Compound	Symmetry	Case	Theory	Remark	Atomic volume [Å3/atom]	lab value
Pb2TiSnO6	I4mm, tetragonal	+0.5% biaxial strain in the (001) plane	DFT (PBE)	-	14.9	-
RuNiSi4	C2/m, monoclinic	-	DFT-LDA	-	13.5	-
MgFePd	Imma, orthorhombic	-	PET-OMat-S (machine-learned potential)	-	15.9	-
MgSn3O4	P4mm, tetragonal	at 2 GPa	MACE-MPA-0+D3(BJ) (machine-learned potential)	-	16.4	-
MnNbS4	Amm2, orthorhombic	+2.4% biaxial strain in the (100) plane	rev-vdW-DF2	-	18.7	-
In6PAs4Sb	R3, rhombohedral	-1% uniaxial strain along [1-100]	MACE-MPA-0 (machine-learned potential)	-	29.9	-
Na4SnO3	Cc	-	MACE-MPA-0+D3(BJ) (machine-learned potential)	-	16.4	-
TiWC	P3m1, trigonal	+2% biaxial strain in the (10-10) plane	DFT (PBE)	-	12.9	-
Al4P2AsSb	Cm, monoclinic	-	GFN1-xTB (tight binding)	-	22.2	-
Au3AgCuIn	P-6m2, hexagonal	at 2.5 GPa	DFT (PBE)	-	17.5	-
W3C	Pnma, orthorhombic	-1.6% biaxial strain in the (010) plane	DFT-LDA	-	12.5	-
Nb2W3	C2/m	-	DFT (PBE)	-	16.7	-
WTeO6	P4/mmm, tetragonal	at 3 GPa	DFT (PBE)	-	14.1	-
CdS	R3m, rhombohedral	started as R3m (form 2)	Stillinger-Weber (force field)	-	24.8	CdS (F-43m): volume = 24.81 Å³/atom (diffraction)
Zn5Se2Te3	I-4m2, tetragonal	-	LAK	-	27.5	-
TiNbCo4	F-43m	+1.2% biaxial strain in the (111) plane	DFT (PBEsol)	-	12.2	-
SrAu5	P6/mmm, hexagonal	-	DFT (PBE)	-	21.9	volume = 21.10 Å³/atom (diffraction)
Gd3SbO7	Cmcm	-	PBE+U	-	14.1	-
Cd2STe	R3m, rhombohedral	at 1 GPa	optB88-vdW	-	30.0	-
HfTiO4	R-3m, rhombohedral	-	DFT (PBEsol)	-	9.9	-
L21 VMn2Al	-	-	DFT (r2SCAN)	doubtful	13.9	-
1T-TiTe2	P-3m1, trigonal	-	DFT (PBE)	-	29.6	volume = 26.76 Å³/atom (diffraction)
La2RuMnO6	Fm-3m	-	DFT-LDA	-	11.3	-
Sr2NF	R-3m, rhombohedral	-	DFT (r2SCAN)	-	18.9	-
Fe2Co3Cu3	P4mm	-	EAM (force field)	-	11.6	-
Ba4PtO6	R-3c, rhombohedral	-	DFT (PBE)	-	18.0	volume = 17.26 Å³/atom (diffraction)
Sc5AlN6	C2/m	+2% biaxial strain in the (001) plane	DFT (PBE)	-	11.3	-
WC-type TaN	-	-	DFT (PBE)	-	10.9	volume = 10.78 Å³/atom (diffraction)
KLaTi2O6	Amm2	-2% uniaxial strain along [100]	PET-OMAD-S (machine-learned potential)	-	12.0	-
KCrS2	R-3m	no spin	DFT (PBE)	-	19.1	KCrS2 (R-3m): volume = 19.99 Å³/atom (diffraction)
Ag2InGaS4	I-4	-	PET-OMAD-S (machine-learned potential)	-	22.4	-
Ag3Cu3Sn2	Pmm2	+1% biaxial strain in the (001) plane	DFT-LDA	-	15.7	-